DFT results

With GGA-PBEsol, we obtain for a free-standing 2D crystal of BiSbSe3 (strained -1% along both in-plane axes) a calculated lowest direct bandgap of 1.044 eV.

With GGA-PBE, we obtain for BiSbTe3 in Cc (at 0.5 GPa) a calculated lowest direct bandgap of 0.445 eV.

Calculations on BiTeCl in P63mc (+1.5% uniaxial strain along [0001]) with LDA yield a calculated lowest direct bandgap of 1.030 eV. Experiment gives unstrained BiTeCl (polar hexagonal layered, P63mc) a band gap of 0.7 eV (optical spectroscopy).

With r²SCAN+D3(BJ)+SOC, we obtain for yttrium scandium indium nitride (YSc2In2N5) in Imm2, no. 44 a calculated lowest direct bandgap of 1.416 eV.

Calculations on magnesium aluminum oxide (MgAl2O4) in Imma, no. 74 ((010) biaxial strain, ε_∥ = +2.4%, ε_⊥ = 0) with PBE0@PBE yield a calculated lowest direct bandgap of 6.624 eV.

With vdW-DF-C09, we obtain for strontium zirconium lead oxide (Sr2ZrPbO6) in P4/m, no. 83 a calculated lowest direct bandgap of 1.545 eV.

With PBE+D3, we obtain for Ga4AlAs5 in Imm2 (-0.75% uniaxial strain along [100]) a calculated lowest direct bandgap of 0.613 eV. Measurements on Al0.2Ga0.8As (alloy, F-43m) find a band gap of 1.76 eV (film, low temperature, -400 mV bias, photocurrent onset).

With GGA-PBE, we obtain for Cd3In2O6 in R3m (remark: doubtful: the gap is so narrow that the bands may be crossed or inverted) a calculated lowest direct bandgap of 0.101 eV.

With PBE+SOC, we obtain for Zr2GeSiO8 in P3, no. 143 (-0.75% uniaxial strain parallel to [11-20]) a calculated lowest direct bandgap of 4.884 eV.

With HSE06@PBE, we obtain for CaHBO3 in P21/c (+2% biaxial strain in the (001) plane) a calculated lowest direct bandgap of 6.583 eV.

With HSE06@PBE, we obtain for LiBGeO4 in I-4 (+3% shear strain between [110] and [001]) a calculated lowest direct bandgap of 6.684 eV.

Calculations on Ga2AlBAs4 in P3m1 (-4.5% uniaxial strain along [1-100], other dimensions held) with GGA-PBEsol (remark: doubtful: the gap is so narrow that the bands may be crossed or inverted) yield a calculated lowest direct bandgap of 0.103 eV.

With GGA-PBE, we obtain for a sheet of BiInSe2Te (-0.5% biaxial strain in its plane) a calculated lowest direct bandgap of 1.264 eV.

Calculations on ScTlSeTe in R3m, no. 160 with GGA-PBE yield a calculated lowest direct bandgap of 0.873 eV.

Calculations on indium aluminum arsenide (In2AlAs3) in Imm2, no. 44 with PBE+D4 yield a calculated lowest direct bandgap of 0.332 eV.

With LDA, we obtain for ordered Ge0.5Si0.5O2 in Pmn21, no. 31 (strained +4.5% in shear between [001] and [100]) a calculated lowest direct bandgap of 2.927 eV.

Calculations on Na6PBi in R-3m, no. 166 ((0001) biaxial strain, ε_∥ = +3.6%, ε_⊥ = 0) with HSE yield a calculated lowest direct bandgap of 0.334 eV.

Calculations on BaTiO2S in Pmm2, no. 25 with PBE0 yield a calculated lowest direct bandgap of 3.225 eV.

Calculations on cerium tin oxide (CeSnO4) in C2/c, no. 15 with HSE03 yield a calculated lowest direct bandgap of 3.332 eV.

Calculations on ordered Hg0.25Zn0.75S in P3m1, no. 156 with GLLB-SC yield a calculated lowest direct bandgap of 1.884 eV.

With GGA-PBEsol, we obtain for a free-standing 2D crystal of tin(II) selenide (SnSe) (remark: doubtful: the k-points may have missed a band edge, or a crossing of bands) a calculated lowest direct bandgap of 0.738 eV.

With PBE+D3(BJ), we obtain for ordered Mg0.5Cd0.5S in R-3m, no. 166 a calculated lowest direct bandgap of 1.609 eV.

With GGA-PBE, we obtain for RbPb2PBr2 in P-6m2, no. 187 (biaxial ε_∥ = +1%, (0001) plane) a calculated lowest direct bandgap of 0.217 eV.

Calculations on CsPbBr2I in P4/mmm, no. 123 (biaxial ε_∥ = +0.8%, (100) plane) with GGA-PBEsol yield a calculated lowest direct bandgap of 1.276 eV.